{"formula": "Cs2CaClI3", "sg": "Immm", "case": "(010) surface, 15.1 Å film", "xc": "DFT (r2SCAN)", "VBM depth below vacuum [eV]": 5.7}
{"formula": "Ti4VPd3", "sg": "P4/mmm, No. 123", "xc": "PET-OMat-S (machine-learned potential)", "cell volume per atom [Å^3/atom]": 16}
{"formula": "CsCdAs", "case": "(100)-oriented film, around 9 Å in thickness, indices relative to the ordered structure's axes, outermost As exchanged for Sb", "xc": "HISS", "VBM depth below vacuum [eV]": 3.3}
{"formula": "SrMg5Y4", "sg": "P4/mmm, No. 123", "case": "neutral Mg vacancy (site 2 of 3), supercell of 40 atoms", "xc": "DFT (r2SCAN)", "electronic density of states near the Fermi level (within about 0.4 eV) [states/eV per atom]": 0.967}
{"formula": "alpha-quartz SiO2", "sg": "P3221", "case": "Li substituting for Si, 16.7% Li", "xc": "WC", "total magnetization of the cell [μ_B]": 3, "maximum local spin moment [μ_B]": 0.449}
{"formula": "TiAu4", "sg": "I4/m, No. 87", "case": "(101) face, 13.5 Å thick film", "xc": "SOGGA", "E_vac − EF [eV]": 5.1}
{"formula": "Y3CoTe", "sg": "P21/m, No. 11", "case": "(010) face, 7.8 Å thick film", "xc": "DFT-PBEsol", "surface energy [J/m²]": 1.1}
{"formula": "Hf2TaSe3Te3", "sg": "Cm, No. 8", "xc": "rVV10", "electronic density of states near the Fermi level (within about 0.4 eV) [states/eV per atom]": 0.423}
{"formula": "Cs2GeAs2", "sg": "Ibam, No. 72", "case": "substitutional Ba impurity at the Cs site, 25% Ba doping", "xc": "hybrid DFT (HSE06)", "calculated largest Eg near the Fermi energy [eV]": 1.021, "calculated energy gap between occupied and unoccupied states [eV]": 0.000}
{"formula": "Sb2CrS6", "sg": "C2/m, No. 12", "case": "two-dimensional crystal, 1-layer", "xc": "r2SCAN+rVV10", "formation energy per atom [eV per atom]": -0.4}
{"formula": "Ti2Cr2C3N", "sg": "R-3m, No. 166", "case": "(11-20) face, 5.9 Å thick film", "xc": "hybrid DFT (HSE06)", "calculated Eg [eV]": 0.0}
{"formula": "Pt2Ni5", "sg": "I4/mmm", "case": "(001) surface, 12.0 Å film", "xc": "DFT (r2SCAN)", "calculated Eg [eV]": 0.0}
{"formula": "YFe2Ga2C", "sg": "P4/mmm, No. 123", "case": "substitutional La impurity at the Y site, substitution level 1/4", "xc": "DFT-PBEsol", "substitution energy [eV]": 0.5}
{"formula": "Fe3Ge", "sg": "Pm-3n", "xc": "DFT-PBEsol", "electronic density of states near the Fermi level (within about 0.4 eV) [states/eV per atom]": 0.736, "DOS spin polarization near EF [%]": -10.13, "maximum local spin moment [μ_B]": 2.320, "experiment": "Fe3Ge (Pm-3m): ordered moment = 2.2 μB (for Fe, magnetization and Mossbauer spectroscopy)"}
{"formula": "CoCu7Al2", "sg": "Pm", "xc": "PET-OMat-S (machine-learned potential)", "compression modulus [GPa]": 131}
{"formula": "Ni4Cu5", "sg": "I4/mmm, No. 139", "case": "(110) face, 10.5 Å thick film", "xc": "DFT-PBEsol", "surface energy [J/m²]": 2.5}
{"formula": "gamma′-TiCo3", "case": "substitutional Hf impurity at the Ti site, substitution level 1/8", "xc": "rev-vdW-DF2", "electronic density of states near the Fermi level (within about 0.4 eV) [states/eV per atom]": 1.285, "DOS spin polarization near EF [%]": -46.73, "total magnetization of the cell [μ_B]": 19.99, "maximum local spin moment [μ_B]": 1.017}
{"formula": "Cd5SSeTe3", "sg": "R3m, No. 160", "xc": "PET-OMat-S (machine-learned potential)", "frequency of the lowest Γ-point optical mode (negative values denote imaginary frequencies) [cm-1]": 21.25}
{"formula": "CsCu3O2", "sg": "P-3m1, No. 164", "xc": "hybrid DFT (HSE06)", "calculated largest Eg near the Fermi energy [eV]": 2.888, "calculated energy gap between occupied and unoccupied states [eV]": 2.888}
{"formula": "PdP2S6", "sg": "C2, No. 5", "case": "two-dimensional crystal, 3 monolayers", "xc": "rev-vdW-DF2", "VBM depth below vacuum [eV]": 6.3}
{"formula": "Sn5Se6", "sg": "C2/m, No. 12", "case": "(010) face, 18.4 Å thick film", "xc": "HISS", "calculated Eg [eV]": 0.0}
{"formula": "Mg2Ga", "sg": "P63/mmc, No. 194", "case": "(0001) face, 21.6 Å thick film", "xc": "optB86b-vdW", "electronic density of states near the Fermi level (within about 0.2 eV) [states/eV per atom]": 0.383}
{"formula": "In6AlP6Sb", "sg": "R3m, No. 160", "case": "neutral antisite Al on the P sublattice (site 5 of 6), supercell of 42 atoms", "xc": "DFT-PBEsol", "remark": "doubtful: it relaxed to a cell whose proportions differ from the given one's by over 8%", "calculated energy gap between occupied and unoccupied states [eV]": 0.000}
{"formula": "CoAg3Cu2", "sg": "P3m1, No. 156", "case": "(11-20) face, 4.1 Å thick film", "xc": "DFT (r2SCAN)", "average distance from each atom to its closest neighbor [angstrom]": 2.524, "slab thickness between the outermost nuclei [angstrom]": 2.894, "smallest interatomic separation [angstrom]": 2.083}
{"formula": "ScVO3", "sg": "R-3, No. 148", "case": "(11-20) face, 7.7 Å thick film", "xc": "DFT (r2SCAN)", "average distance from each atom to its closest neighbor [angstrom]": 1.953, "slab thickness between the outermost nuclei [angstrom]": 7.009, "smallest interatomic separation [angstrom]": 1.720}
{"formula": "Zn4Ga6AlIn5", "sg": "C2/m, No. 12", "xc": "hybrid DFT (HSE06)", "electronic density of states near the Fermi level (within about 0.4 eV) [states/eV per atom]": 0.328}
{"formula": "MgPt5Pd2", "sg": "I4/mmm, No. 139", "xc": "r2SCAN+SOC", "electronic density of states near the Fermi level (within about 0.2 eV) [states/eV per atom]": 0.965}
{"formula": "UNi2Al3", "sg": "Cmmm, No. 65", "case": "neutral antisite Ni on the U sublattice, supercell of 36 atoms", "xc": "BEEF-vdW", "electronic density of states near the Fermi level (within about 0.4 eV) [states/eV per atom]": 0.977, "DOS spin polarization near EF [%]": 9.91, "total magnetization of the cell [μ_B]": 2.049, "maximum local spin moment [μ_B]": 2.070}
{"formula": "Co3Si", "sg": "Cmcm", "case": "(001) surface, 3.6 Å film", "xc": "DFT-PBEsol", "E_vac − EF [eV]": 4.9}
{"formula": "TeSe", "sg": "P212121, No. 19", "case": "(100) face, 9.5 Å thick film", "xc": "DFT-PBEsol", "surface energy [J/m²]": 0.2}
{"formula": "CaAuAs", "sg": "P31m, No. 157", "case": "neutral As vacancy (next to 3 Au and 6 Ca), 27-atom cell, μi = μi(pure element)", "xc": "optPBE-vdW", "remark": "doubtful: it includes the strain energy of another functional's geometry", "formation energy E_f [eV]": 2.0}
{"formula": "Ni3Fe", "sg": "P4/nmm, No. 129", "case": "(100) face, 4.9 Å thick film", "xc": "SOGGA", "E_vac − EF [eV]": 4.4}